compound, space group, system, theory, remark, result, measured
ZnTi3CN, "P-3m1, trigonal", "neutral zinc on the titanium site (next to 3 N), 48-atom supercell, referenced to the pure elements", HSE06, doubtful: it includes the strain energy of another functional's geometry, defect formation energy 2.39 eV, -
Nb5O2, "I4/mmm, tetragonal", -, MVS, -, calculated band gap 0.00 eV, -
cotunnite PbCl2, Pnma, "(001) surface, 10.0 Å film", HSE06, -, calculated smallest direct gap 3.786 eV, "PbCl2 (Pnma): band gap 4.86 eV (probably a direct gap, at an unstated temperature, from optical spectra, on microcrystals embedded in NaCl)"
In5Rh2Ba, -, "(010) thin film, ~8 Å thick, indexed on the ordered crystal's axes", HSE06, -, density of states within about 0.2 eV of the Fermi level 0.503 states/eV per atom, -
In9Rh2Ba, "P6/mmm, hexagonal", "silver substitutional on rhodium, 1 of 4 replaced", r2SCAN+SOC, -, substitution energy 2.24 eV, -
Sr3SnGe2F18, Immm, -, HSE06, -, mean distance from Ge to its 6 nearest neighbours 1.804 Å, -
GaSBr, "Pmn21, orthorhombic", "nanosheet, number of layers: 2", HSE06+D3, -, cleavage energy 0.16 J/m2, -
Au2SbTe, "R-3m, rhombohedral", -, r2SCAN+SOC, -, energy of formation -0.02 eV/atom, -